Computed values

r²SCAN predicts that monoclinic TaPtSe4 (space group P2/m) (remark: doubtful: it includes the strain energy of another functional's geometry) has an enthalpy of formation of -0.57 eV/atom.
LDA+SOC predicts that monoclinic GaInSb2 (space group C2/m) has a calculated energy band gap of 0.00 eV. Measurements on Ga0.5In0.5Sb (alloy, F-43m) find a band gap of 0.43 eV.
MACE-MPA-0 (machine-learned potential) predicts that Ag2InGaO4 (space group P2/m) (remark: without LO-TO splitting) has a highest Γ-point phonon frequency of 568 1/cm.
PET-MAD-S 1.6+D3(BJ) (machine-learned potential) predicts that orthorhombic HfPdSi (space group Pnma) has a cell volume per atom of 15.8 Å3/atom. When it is measured, the volume is 16.05 Å³/atom (diffraction).
r²SCAN predicts that triclinic Ca2ZrVO6 (space group P-1) has a total magnetic moment per atom of 0.00 Bohr magnetons per atom.
MACE-MPA-0 (machine-learned potential) gives tetragonal Cd5SeTe4 (space group I4/mmm) a bulk modulus B_0 of 43 GPa.
GGA-PBE gives dwornikite (H2NiSO5) (+1% uniaxial deformation along [001]) (remark: doubtful) a m_h* (harmonic average over directions) of 4.591 m₀.
GGA-PBEsol gives GaBNSb (space group P3m1) (+1.8% shear strain between [11-20] and [1-100]) an avg. NN distance r_NN of 1.853 Å, a minimum first-shell distance around B of 1.555 Å and a longest B bond length in the first coordination shell of 1.555 Å.
GGA-PBE predicts that cubic TlO4Cl (space group F-43m) (+0.75% (110) biaxial strain) (remark: doubtful) has a CBM effective mass of 0.79 m₀.
GGA-PBEsol predicts that rhombohedral Mg2TiSiO6 (space group R3) (+2.4% strain along [11-20], no Poisson relaxation) has a calculated energy band gap of 3.31 eV.
PBE+U gives rhombohedral BaBi2Mn2O8 (space group R-3) a total magnetic moment per atom of 0.00 Bohr magnetons per atom.
PBE+D3(BJ) predicts that rhombohedral WSSe (space group R3m) has an enthalpy of formation of -0.76 eV/atom.